DFT results

r2SCAN run on VFe (I4/mcm, tetragonal) finished: atomic volume = 13 Å³/atom; vs expt.: VFe (Pm-3m): volume = 12.32 Å³/atom (diffraction)
r2SCAN+D4 run on Ge2Sb4Se3 (P-3m1) finished: atomic volume = 28 Å³/atom
r2SCAN run on HfBeB2 (Pnma, orthorhombic) finished: atomic volume = 10 Å³/atom
r2SCAN+U run on MnCrOF2 (P1, triclinic) finished: atomic volume = 13 Å³/atom
r2SCAN run on zinc pyrovanadate (P-1, triclinic) finished: atomic volume = 12 Å³/atom; vs expt.: Zn2V2O7 (C2/m): volume = 12.71 Å³/atom (diffraction)
r2SCAN run on Fe4Al9 (I4/mmm, tetragonal) finished: atomic volume = 13 Å³/atom
r2SCAN run on Y3AlN4 (I4/mmm) finished: atomic volume = 13 Å³/atom
r2SCAN run on ScAgC (P4/mmm, tetragonal) finished: atomic volume = 15 Å³/atom
r2SCAN run on Sc2NbO5 (P2_1/c, monoclinic) finished: atomic volume = 12 Å³/atom
r2SCAN run on Y2Fe3CoGe4 (C222) finished: atomic volume = 17 Å³/atom
r2SCAN+rVV10 run on MgAuInS2 (P2_1/m, monoclinic) finished: atomic volume = 21 Å³/atom
PBEsol run on ordered NbAs0.5P0.5 (Pmn2_1, orthorhombic) finished: atomic volume = 17 Å³/atom
r2SCAN run on BaCu3NbO5 (P222_1, orthorhombic) finished: atomic volume = 15 Å³/atom
HSE06 run on ordered Mg0.5Zn0.5Se (Pna2_1, orthorhombic) finished: atomic volume = 25 Å³/atom
r2SCAN run on Sc4CS3 (C2/c) finished: atomic volume = 17 Å³/atom
r2SCAN run on potassium sodium hexafluorosilicate (Pna2_1, orthorhombic) finished: atomic volume = 14 Å³/atom; vs expt.: KNaSiF6 (Pnma): volume = 13.94 Å³/atom (diffraction)
r2SCAN run on Y2PtGe (Pmn2_1, orthorhombic) finished: atomic volume = 23 Å³/atom
r2SCAN+rVV10 run on NbAl2C3 (R-3m, rhombohedral) finished: atomic volume = 11 Å³/atom
r2SCAN run on Ca2(C2O4)(O2) (C2/m, monoclinic) finished: atomic volume = 14 Å³/atom; vs expt.: Ca2(C2O4)(O2) (R-3c): volume = 12.27 Å³/atom (diffraction)
r2SCAN run on Co3In (P4/nmm, tetragonal) finished: atomic volume = 15 Å³/atom
r2SCAN run on Zn2Ga3Ge5 (P-3m1, trigonal) finished: atomic volume = 20 Å³/atom
r2SCAN run on Bi2O3 (P-3m1) finished: atomic volume = 15 Å³/atom; vs expt.: Bi2O3 (P-421c): volume = 16.91 Å³/atom (diffraction)
r2SCAN+U run on Mn4O5(OH)3 (P1) finished: atomic volume = 9 Å³/atom
r2SCAN run on Ni5B3 (Pnma, orthorhombic) finished: atomic volume = 9 Å³/atom
r2SCAN+U run on Ag2Fe2ZrO5 (P1, triclinic) finished: atomic volume = 13 Å³/atom
r2SCAN run on NbWMn6 (Cmme, orthorhombic) finished: atomic volume = 15 Å³/atom
r2SCAN+rVV10 run on AgC2Sb (Cc, monoclinic) finished: atomic volume = 17 Å³/atom
HSE06 run on β-sodium ferrite finished: atomic volume = 14 Å³/atom; vs expt.: volume = 13.60 Å³/atom (diffraction)
r2SCAN+rVV10 run on CoAu2Mo2Te5 (P2_1/m, monoclinic) finished: atomic volume = 23 Å³/atom
r2SCAN+rVV10 run on GeSbAsSe5 (P21) finished: atomic volume = 27 Å³/atom
r2SCAN+rVV10 run on VTe4 (P4/mcc, tetragonal) finished: atomic volume = 30 Å³/atom
r2SCAN run on Mg2Nb3W5 (P4/nmm) finished: atomic volume = 18 Å³/atom